Calculated properties

formula & symmetry & system & method & remark & result & expt. \\
\hline
VRh$_{2}$Ir & P4/mmm, No. 123 & - & PET-OMAD-S (machine-learned potential) & - & E$_{f}$ -0.4 eV/atom & - \\
BaAg$_{2}$Cl$_{8}$ & I422, No. 97 & - & N12-SX & - & calculated direct gap E$_{g}$,dir 1.946 eV & - \\
TiTaCSi & Pmm2, No. 25 & - & DFT-PBEsol & - & N(E) within ~0.2 eV of E$_{F}$ 0.564 states/eV per atom; Voigt–Reuss–Hill shear modulus 76.38 GPa; isotropic Young's modulus in the Voigt–Reuss–Hill (VRH) scheme 200.8 GPa; Poisson's ratio ν$_{H}$ in the Hill approximation 0.314; longitudinal sound velocity v$_{l}$ (polycrystalline) 5.872 km s⁻¹; polycrystalline transverse sound velocity 3.057 km s⁻¹ & - \\
manganese metasilicate & R$\bar{3}$, No. 148 & -0.8% (0001) biaxial strain & rigid-ion Morse (force field) & - & volume 10 Å^3/atom & unstrained MnSiO3 (P-1): volume 11.50 Å³/atom (diffraction) \\
Li$_{3}$TaSe$_{2}$Te$_{2}$ & Cmm2, No. 35 & - & DFT-PBEsol & - & calculated bandgap 2.0 eV & - \\
Hf2Ru & I4/mmm & on the lattice of Ti2Ru & LDA (VWN) & - & N(E) within ~0.2 eV of E$_{F}$ 0.734 states/eV per atom; mean Fermi velocity ⟨v$_{F}$⟩ 4.529 10⁵ m/s & - \\
SnHg$_{3}$Se$_{2}$Te$_{2}$ & Fmm2, No. 42 & - & MACE-MPA-0 (machine-learned potential) & - & E$_{f}$ -0.1 eV/atom & - \\
ε-indium monoselenide & - & under 4 GPa pressure & r²SCAN+D3(BJ) & - & volume 27 Å^3/atom & - \\
CaBi$_{2}$ZrO$_{6}$ & R$\bar{3}$, No. 148 & - & DFT-r2SCAN & - & electron effective mass m* 0.60 m₀ & - \\
Ca$_{2}$SbBr & R$\bar{3}$m, No. 166 & - & mBEEF & - & electron effective mass m* 0.49 m₀ & - \\
BaIrSiO$_{6}$ & P312, No. 149 & uniaxial [11$\bar{2}$0] strain of -1% & DFT-r2SCAN & - & net magnetic moment μ 0.3 Bohr magnetons per atom & - \\
HfPtSi & Pnma, No. 62 & - & DFT-PBEsol & without LO-TO splitting & ω$_{max}$(Γ) 400 cm-1 & - \\
Fe$_{3}$Ge & Pm$\bar{3}$n, No. 223 & - & SevenNet-l3i5 (machine-learned potential) & - & E$_{f}$ -0.2 eV/atom & - \\
aluminum diboride & P6/mmm, No. 191 & uniaxial [0001] strain of -1% & DFT (LDA) & - & N(E) within ~0.2 eV of E$_{F}$ 0.118 states/eV per atom; ΔE vs. the undeformed cell 1.156 meV/atom; σ (uniaxial, tension positive) -4.559 GPa & - \\
CsMgZn$_{3}$As$_{3}$ & Pmm2, No. 25 & - & DFT-HSE06 & - & calculated bandgap 1.1 eV & - \\
Sr$_{3}$Ag$_{2}$Sn$_{2}$P$_{4}$ & P$\bar{3}$m1, No. 164 & in the Sr$_{3}$Ag$_{2}$Zn$_{2}$P$_{4}$ lattice & DFT-r2SCAN & - & N(E) within ~0.4 eV of E$_{F}$ 0.154 states/eV per atom & - \\
TiSi$_{3}$C$_{4}$ & R3m, No. 160 & - & DFT-HSE06 & - & E$_{f}$ -0.2 eV/atom & - \\
MgBeZn$_{2}$O$_{4}$ & I$\bar{4}$2m, No. 121 & - & DFT-HSE06 & - & calculated direct gap E$_{g}$,dir 3.957 eV & - \\
RuIr$_{3}$ & Pmmm, No. 47 & - & r²SCAN+SOC & - & E$_{f}$ 0.0 eV/atom & - \\
NiAs-type chromium monotelluride & - & - & r²SCAN+rVV10 & - & N(E) within ~0.2 eV of E$_{F}$ 0.363 states/eV per atom; mean Fermi velocity ⟨v$_{F}$⟩ 4.175 10⁵ m/s; spin polarisation near the Fermi level 98.92 %; largest atomic spin magnetic moment 3.979 Bohr magnetons & ordered moment 2.45 μB (NiAs type, for Cr) \\
InGa$_{2}$AsSb$_{2}$ & P3m1, No. 156 & -1.5% (10$\bar{1}$0) biaxial strain & DFT-r2SCAN & - & volume 28 Å^3/atom & - \\
Nb$_{2}$Pt & I4/mcm, No. 140 & under biaxial strain of +1.6% in the (001) plane, other dimensions fixed & MS-PBEl & - & N(E) within ~0.2 eV of E$_{F}$ 0.847 states/eV per atom; ΔE vs. the undeformed cell 13.61 meV/atom; average in-plane normal stress (+ tensile, − compressive) 7.897 GPa & - \\
Sc2SbAsO6 & R3m & -0.8% biaxial strain in the (10-10) plane & DFT-PBEsol & - & calculated bandgap 3.6 eV & - \\
roquesite (copper indium sulfide) & - & - & DFT-r2SCAN & - & Voigt–Reuss–Hill shear modulus 27.22 GPa; isotropic Young's modulus in the Voigt–Reuss–Hill (VRH) scheme 72.70 GPa; C11 93.55 GPa; C12 61.84 GPa; C13 63.53 GPa & - \\
HfV$_{3}$Ga$_{2}$N$_{2}$ & P3m1, No. 156 & - & DFT-PBEsol & - & bulk modulus B 184 GPa & - \\
ordered Rb$_{0.5}$Na$_{0.5}$HI$_{2}$ & I222, No. 23 & - & DFT-PBEsol & - & electron effective mass m* 0.31 m₀ & - \\
V$_{2}$Os$_{3}$ & I4/mmm, No. 139 & - & DFT-PBEsol & - & bulk modulus B 306 GPa & - \\
Li2InAlSe2S2 & C2 & - & DFT-PBEsol & - & volume 22 Å^3/atom & - \\
MgGaAlSe$_{3}$Te & P1, No. 1 & - & DFT-PBEsol & - & E$_{f}$ -0.8 eV/atom & - \\
magnesium orthostannate & Pbam, No. 55 & - & r²SCAN+D3(BJ) & - & average ε$_{∞}$ 3.322; directionally averaged long-wavelength refractive index 1.823 & - \\
TaBiO$_{5}$ & C2/c, No. 15 & - & r²SCAN+D3(BJ) & without LO-TO splitting & ω$_{max}$(Γ) 912 cm-1 & - \\
Ta6BSi2 & P-62m & - & BLYP & - & N(E) within ~0.2 eV of E$_{F}$ 1.004 states/eV per atom & - \\